Computed values

Q: What does DFT-PBEsol give for Be3Hg2S4Se (I-4m2, No. 119)?
A: The calculated density is 5.652 g/cc, the mean NN distance is 2.222 Å, the lattice parameter a is 3.673 Å, the lattice constant c is 27.67 Å and the ⟨d_NN⟩ (Be site, 4-fold coordination) is 2.169 Å.

Task: estimate the DFT-r2SCAN result for calcium thiogallate (I4/m, No. 87).
Answer: calculated density 3.031 g/cc, mean NN distance 2.366 Å, lattice parameter a 7.482 Å, lattice constant c 6.024 Å and ⟨d_NN⟩ (Ga site, 4-fold coordination) 2.290 Å

Task: estimate the DFT-r2SCAN result for HgSbTe2 (Amm2, No. 38).
Answer: calculated density 7.981 g/cc, mean NN distance 3.012 Å, lattice parameter a 4.313 Å, cell parameter along the b axis 6.234 Å, lattice constant c 8.940 Å and ⟨d_NN⟩ (Hg site, 6-fold coordination) 3.090 Å

Task: estimate the DFT-r2SCAN result for NaTi2O4 (Fd-3m).
Answer: calculated density 3.760 g/cc, mean NN distance 2.034 Å, lattice parameter a 8.643 Å and smallest separation between any titanium atom and another atom 2.015 Å

Q: What does rVV10 give for trimethylamine borane (R3m, No. 160)?
A: The calculated density is 0.935 g/cc, the mean NN distance is 1.148 Å, the lattice parameter a is 8.809 Å, the lattice constant c is 5.781 Å and the ⟨d_NN⟩ (B site, 3-fold coordination) is 1.221 Å.
In the lab, it shows a = 9.079, c = 5.892 Å (single crystal, 150 K, single-crystal X-ray diffraction).

Task: estimate the DFT-r2SCAN result for La2CoAg (R-3m).
Answer: calculated density 6.837 g/cc, mean NN distance 2.909 Å, lattice parameter a 4.054 Å, lattice constant c 22.76 Å and smallest separation between any silver atom and another atom 3.264 Å

Task: estimate the DFT-r2SCAN result for Pb2Si7C (R3m, No. 160).
Answer: calculated density 4.825 g/cc, mean NN distance 2.283 Å, lattice parameter a 3.911 Å, lattice constant c 48.55 Å and ⟨d_NN⟩ (Pb site, 4-fold coordination) 2.525 Å

Task: estimate the HSE06+D3 result for germyl chloride (Cmc2_1, No. 36).
Answer: calculated density 2.174 g/cc, mean NN distance 1.651 Å, lattice parameter a 7.236 Å, cell parameter along the b axis 5.590 Å, lattice constant c 8.393 Å and ⟨d_NN⟩ (Ge site, 3-fold coordination) 1.515 Å

Q: What does rVV10 give for WSnS2Se2 (P-3m1)?
A: The calculated density is 6.443 g/cc, the mean NN distance is 2.601 Å, the lattice parameter a is 3.598 Å, the lattice constant c is 12.06 Å and the ⟨d_NN⟩ (W site, 6-fold coordination) is 2.614 Å.

Task: estimate the DFT-r2SCAN result for PtRhNiAl3 (P4mm).
Answer: calculated density 9.221 g/cc and mean NN distance 2.545 Å

Task: estimate the DFT-r2SCAN result for AlCuMg2Te4 (I-42m, No. 121).
Answer: calculated density 4.424 g/cc, mean NN distance 2.666 Å, lattice parameter a 6.230 Å, lattice constant c 12.56 Å and ⟨d_NN⟩ (Te site, 4-fold coordination) 2.707 Å

Q: What does DFT-HSE06 give for GeHfO3 (Pm-3m)?
A: The calculated density is 7.434 g/cc, the mean NN distance is 2.197 Å, the lattice parameter a is 4.058 Å and the ⟨d_NN⟩ (Hf site, 6-fold coordination) is 2.029 Å.

Task: estimate the DFT-r2SCAN result for In4B3N6P (R3m, No. 160).
Answer: calculated density 5.830 g/cc, mean NN distance 1.813 Å, lattice parameter a 3.252 Å, lattice constant c 56.59 Å and average distance from the In site to the atoms in its nearest-neighbour shell 2.106 Å

Task: estimate the DFT-r2SCAN result for ZrHfCu (P4/mmm).
Answer: calculated density 9.773 g/cc, mean NN distance 2.842 Å, lattice parameter a 3.185 Å, lattice constant c 11.16 Å and smallest separation between any copper atom and another atom 2.822 Å

Task: estimate the DFT-r2SCAN result for InGa2As2Sb (P3m1, No. 156).
Answer: calculated density 5.442 g/cc, mean NN distance 2.551 Å, lattice parameter a 4.208 Å, lattice constant c 20.93 Å and ⟨d_NN⟩ (In site, 4-fold coordination) 2.662 Å

Task: estimate the DFT-PBEsol result for Cu4PtCo4 (I4/mmm, No. 139).
Answer: calculated density 11.06 g/cc, mean NN distance 2.423 Å, lattice parameter a 7.614 Å, lattice constant c 3.546 Å and ⟨d_NN⟩ (Cu site, 12-fold coordination) 2.544 Å

Task: estimate the DFT-HSE06 result for InAgMgSe2S (P1, No. 1) (P1 order with 56% unlike pairs).
Answer: calculated density 4.587 g/cc, mean NN distance 2.507 Å, lattice parameter a 7.282 Å, cell parameter along the b axis 7.283 Å and lattice constant c 7.307 Å

Task: estimate the DFT-r2SCAN result for natrochalcite-type RbH3Cu2S2O10 (remark: not the ground state).
Answer: calculated density 3.691 g/cc, mean NN distance 1.477 Å, lattice parameter a 8.995 Å, cell parameter along the b axis 6.286 Å, lattice constant c 7.837 Å and cell angle beta (conventional cell) 116.8 degrees
As measured, it has a = 9.005, b = 6.305, c = 7.802 Å (diffraction, on the paper's own axes).

Task: estimate the DFT-r2SCAN result for MoV4Si3 (I4/mcm, No. 140).
Answer: calculated density 6.014 g/cc, mean NN distance 2.442 Å, lattice parameter a 9.386 Å, lattice constant c 4.814 Å and ⟨d_NN⟩ (V site, 15-fold coordination) 2.808 Å

Task: estimate the DFT-r2SCAN result for B2 CuPd (remark: doubtful).
Answer: calculated density 10.66 g/cc

Q: What does DFT-r2SCAN give for Al5NiPtRu3 (P4mm, No. 99)?
A: The calculated density is 8.724 g/cc, the mean NN distance is 2.553 Å, the lattice parameter a is 3.004 Å, the lattice constant c is 14.60 Å and the ⟨d_NN⟩ (Pt site, 8-fold coordination) is 2.669 Å.

Q: What does DFT-r2SCAN give for Li2HPSe4 (P1, No. 1)?
A: The calculated density is 3.424 g/cc, the mean NN distance is 2.102 Å, the lattice parameter a is 5.750 Å, the cell parameter along the b axis is 5.773 Å, the lattice constant c is 6.573 Å and the ⟨d_NN⟩ (Li site, 4-fold coordination) is 2.606 Å.

Q: What does DFT-PBEsol give for ZnHfO3 (R-3)?
A: The calculated density is 8.495 g/cc, the mean NN distance is 2.028 Å, the lattice parameter a is 5.321 Å and the ⟨d_NN⟩ (Hf site, 6-fold coordination) is 2.081 Å.

Task: estimate the DFT-r2SCAN result for ordered AgIn0.5Ga0.5Se0.5Te1.5 (Cm, No. 8) (Cm order with 50% unlike pairs).
Answer: calculated density 5.786 g/cc, mean NN distance 2.606 Å, lattice parameter a 12.32 Å, cell parameter along the b axis 8.982 Å, lattice constant c 8.942 Å and cell angle beta (conventional cell) 90.63 degrees

Q: What does DFT-r2SCAN give for Al5CoWTi3 (P4mm, No. 99)?
A: The calculated density is 5.823 g/cc, the mean NN distance is 2.681 Å, the lattice parameter a is 2.786 Å, the lattice constant c is 19.16 Å and the ⟨d_NN⟩ (W site, 12-fold coordination) is 2.810 Å.

Q: What does DFT-r2SCAN give for Ni12Fe3Mn (P4/mmm, No. 123)?
A: The calculated density is 8.797 g/cc, the mean NN distance is 2.475 Å, the lattice parameter a is 3.522 Å, the lattice constant c is 14.10 Å and the ⟨d_NN⟩ (Fe site, 12-fold coordination) is 2.484 Å.

Q: What does DFT-PBEsol give for MnCo (P4/mmm) (remark: not the ground state)?
A: The calculated density is 9.363 g/cc, the lattice parameter a is 2.413 Å and the smallest separation between any cobalt atom and another atom is 2.413 Å.

Task: estimate the DFT-r2SCAN result for Ni4V2Ge5 (Ibam).
Answer: calculated density 7.758 g/cc, mean NN distance 2.398 Å, lattice parameter a 6.982 Å, cell parameter along the b axis 16.99 Å, lattice constant c 5.050 Å and average distance from the Ni site to the atoms in its nearest-neighbour shell 2.741 Å

Task: estimate the DFT-r2SCAN result for Sn2TiWSe8 (C2/m, No. 12).
Answer: calculated density 5.926 g/cc, mean NN distance 2.582 Å, lattice parameter a 13.07 Å, cell parameter along the b axis 7.822 Å, lattice constant c 7.213 Å and cell angle beta (conventional cell) 123.2 degrees

Q: What does DFT-r2SCAN give for CuTlSe (P6_3/mmc, No. 194)?
A: The calculated density is 8.041 g/cc, the mean NN distance is 2.722 Å, the lattice parameter a is 4.123 Å and the ⟨d_NN⟩ (Tl site, 12-fold coordination) is 3.404 Å.

Q: What does DFT-r2SCAN give for CuAsN2 (P1, No. 1)?
A: The calculated density is 5.855 g/cc, the mean NN distance is 1.834 Å, the lattice parameter a is 5.434 Å, the cell parameter along the b axis is 5.612 Å and the lattice constant c is 6.543 Å.

Q: What does DFT-r2SCAN give for CoMoWTi (Imm2, No. 44)?
A: The calculated density is 10.87 g/cc, the mean NN distance is 2.653 Å, the lattice parameter a is 3.124 Å, the cell parameter along the b axis is 4.303 Å, the lattice constant c is 8.785 Å and the ⟨d_NN⟩ (W site, 14-fold coordination) is 2.855 Å.